Task: estimate the r²SCAN result for Be₂Zn₃STe₄ [R3m, rhombohedral].
Answer: cell volume per atom 25 Å³ per atom

Q: What does HSE06+D3 give for SbSeBr [P2₁/m, monoclinic]?
A: The cell volume per atom is 32 Å³ per atom.

Task: estimate the HSE06 result for Sn2Ge2PAs3 [C2].
Answer: cell volume per atom 25 Å³ per atom

Task: estimate the r2SCAN+rVV10 result for NbMoSe₂Te₂ [P3m1, trigonal].
Answer: cell volume per atom 24 Å³ per atom

Task: estimate the GGA-PBEsol result for Ni₂Ga₂Pb [P3̄m1, trigonal].
Answer: cell volume per atom 16 Å³ per atom

Q: What does SevenNet-0+D3(BJ) (machine-learned potential) give for In3GaSe3S [Cm]?
A: The cell volume per atom is 27 Å³ per atom.

Q: What does LDA give for Ge [C2/m, monoclinic]?
A: The cell volume per atom is 23 Å³ per atom.
Measurements on Ge (Fd-3m) find a volume of 22.64 Å³/atom (298 K, diffraction).

Task: estimate the HSE06 result for LaCoGa₅ [P4/mmm, tetragonal].
Answer: cell volume per atom 18 Å³ per atom

Q: What does GGA-PBEsol give for HgInAt₄ [I4̄, tetragonal]?
A: The cell volume per atom is 44 Å³ per atom.

Q: What does GGA-PBEsol give for BaMgPH [P6₃mc, hexagonal] (-3% biaxial strain parallel to (0001))?
A: The cell volume per atom is 22 Å³ per atom.

Q: What does PBEsol+U give for TmBi2O4Br [P4/mmm]?
A: The cell volume per atom is 17 Å³ per atom.
As measured, TmBi2O4Br (P4/mmm) has a volume of 16.95 Å³/atom (diffraction).

Q: What does GGA-PBEsol give for YZr₂N₃ [I4/mmm, tetragonal] (-1% biaxial strain parallel to (001))?
A: The cell volume per atom is 12 Å³ per atom.

Q: What does optB86b-vdW give for Sr₂CN₂BrI [Cm, monoclinic]?
A: The cell volume per atom is 25 Å³ per atom.

Q: What does r2SCAN+rVV10 give for AlSF [P3m1, trigonal]?
A: The cell volume per atom is 19 Å³ per atom.

Q: What does rVV10 give for In4Se3S [R3m] (at 1 GPa)?
A: The cell volume per atom is 29 Å³ per atom.

Q: What does EAM (force field) give for AuCu [I41/amd]?
A: The cell volume per atom is 15 Å³ per atom.
Measurements on AuCu (P4/mmm) find a volume of 14.39 Å³/atom (diffraction).